Calculated properties

When RbCuHfS3 (Cmcm) is calculated with DFT-r2SCAN, the calculated E_gap is 0.98 eV. In the lab, it shows a band gap of 1.7 eV (powder, diffuse reflectance). When the dilute limit of Ti doping in Hf6C2N3 (P-31m) is calculated with DFT-r2SCAN, the solution energy of Ti is 0.22 eV, the solution energy of Ti referenced to its chemical potential at saturation is 0.51 eV and the change in crystal volume on incorporating a single titanium impurity is -3.8 Å³.